DFT (r2SCAN) predicts that Sc$_{3}$Ni$_{2}$Os$_{4}$ in Cmcm, orthorhombic has a bulk modulus K of 211 GPa.

DFT (PBEsol) predicts that Y$_{9}$HgTaWMo$_{4}$O$_{32}$ in P2, monoclinic has a bulk modulus K of 124 GPa.

DFT (r2SCAN) predicts that CuAl4BSe8 in F-43m has a bulk modulus K of 77 GPa.

DFT (r2SCAN) predicts that Ag$_{4}$Hf$_{3}$S$_{8}$ in P2$_{1}$3, cubic has a bulk modulus K of 63 GPa.

DFT (r2SCAN) predicts that Ca3Be3Te2O12 in Ia-3d has a bulk modulus K of 152 GPa.

DFT (r2SCAN) predicts that MgCuSn in F-43m, cubic has a bulk modulus K of 73 GPa.

DFT (r2SCAN) predicts that phenakite-type Be$_{2}$GeO$_{4}$ has a bulk modulus K of 175 GPa.

DFT (r2SCAN) gives AuI in P4$_{2}$/ncm, tetragonal a bulk modulus K of 9 GPa. Experimentally, AuI (P42/ncm) has a bulk modulus of 18.1 GPa (295 K, synchrotron powder XRD in a diamond-anvil cell to 3.3 GPa).